DFT results

- Ca3YAu4 (Im-3m): DFT (PBEsol) DOS within ~0.4 eV of EF 0.621 states/eV per atom
- Ni8Ge3Si (Imm2), neutral nickel-site vacancy (site 2 of 5), 36-atom supercell: DFT (r2SCAN) average outward displacement of the defect's nearest neighbors -0.082 Å, largest displacement of a host atom 0.312 Å
- SrCaSCl2 (P2/m): r2SCAN+D3(BJ) V/N 27.5 Å3/atom
- CuTa2O6 (P-1): DFT (r2SCAN) (remark: doubtful) mh* (harmonic average over directions) 1.107 m₀
- La6NO5 (C2/m): hybrid DFT (HSE06) DOS within ~0.4 eV of EF 0.332 states/eV per atom
- YHBrI (P-3m1), sheet, 1 layer: r2SCAN+D3(BJ) conduction-band effective mass 2.45 m₀
- Ti3SiO (Cmcm), (110) surface, 6.0 Å film: hybrid DFT (HSE06) computed band gap 0.00 eV
- Be6Nb8V (P1), small pair separation: hybrid DFT (HSE06) (remark: doubtful: it includes the strain energy of another functional's geometry) E(pair) − E(isolated defects) 0.280 eV
- Ca6SeTe5(010) slab (C2/m), film thickness 19.8 Å: DFT (r2SCAN) ionization potential (IP) 4.60 eV
- Ti3SnC (Cmcm), neutral tin-on-carbon antisite, 30-site supercell, all Δμ = 0 relative to the elemental phases: r2SCAN+SOC E_form 6.73 eV
- 1T'-WTe2 (P21/m), two-dimensional structure, number of layers: 4: HSE06+D3(BJ) (remark: doubtful) WF 4.66 eV [observed: WTe2 (Pmn21): work function 4.9 eV ((001) face, laser ARPES)]
- NbRhCo4 (F-43m), neutral cobalt-site vacancy, 24-atom supercell: hybrid DFT (HSE06) DOS within ~0.4 eV of EF 0.395 states/eV per atom, near-EF spin polarization -37.68 %, M_tot per cell 30.29 Bohr magnetons, highest spin magnetic moment among all atomic sites 2.182 Bohr magnetons
- Ti5Mo(001) slab (P-1), film thickness 19.8 Å: DFT (r2SCAN) computed band gap 0.00 eV
- Te(001) slab (Pm-3m), film thickness 16.2 Å: DFT (r2SCAN) DOS within ~0.2 eV of EF 0.608 states/eV per atom
- Sn2Ge3SiN8 (R3m), neutral Ge vacancy, 28-atom cell, from the pure elements: r2SCAN+D3(BJ) (remark: doubtful: it includes the strain energy of another functional's geometry) E_form 6.97 eV
- Ag3Bi3ZrS8 (R-3m), neutral silver-on-sulfur antisite (5-fold site), 30-atom supercell: DFT (PBEsol) average outward displacement of the defect's nearest neighbors -0.006 Å, largest displacement of a host atom 0.564 Å
- VTlF2(11-20) slab (R-3m), film thickness 8.2 Å: DFT (r2SCAN) magnetic moment per atom 0.76 μ_B/atom
- TiGeO4(100) slab (C2/m), film thickness 4.7 Å: HSE12s computed lowest direct bandgap 4.120 eV
- TaW2Mo, (010)-oriented slab, approximately 11 Å thick, indexed in the unit cell of the ordered structure: DFT (r2SCAN) WF 4.75 eV
- Sr3GeO (Pnma), (001) surface, 10.6 Å film: DFT (PBEsol) ionization potential (IP) 1.93 eV
- Pd3Au12In (P4/mmm), substitutional zinc impurity at the palladium site (site 1 of 2), substituted fraction x = 1/6: PBEsol+DMFT largest paramagnetic-state d-shell local moment at long times 0.016 Bohr magnetons, maximum instantaneous local moment of a d shell 0.596 Bohr magnetons
- BaZnP, (010)-oriented slab, thickness: approx. 12 Å, indexing: ordered cell, substitution: Hg for outermost Zn: HSEsol E_vac − E_CBM 3.03 eV
- Ru3Co2Ni2 (Cm): DFT (PBEsol) DOS within ~0.2 eV of EF 1.346 states/eV per atom, near-EF spin polarization -8.25 %, Hill shear modulus 144.7 GPa, modulus of elasticity (Hill average) 368.9 GPa, highest spin magnetic moment among all atomic sites 0.954 Bohr magnetons, νH 0.275
- Ca4Au5In (P4/mmm): DFT (r2SCAN) DOS within ~0.4 eV of EF 0.520 states/eV per atom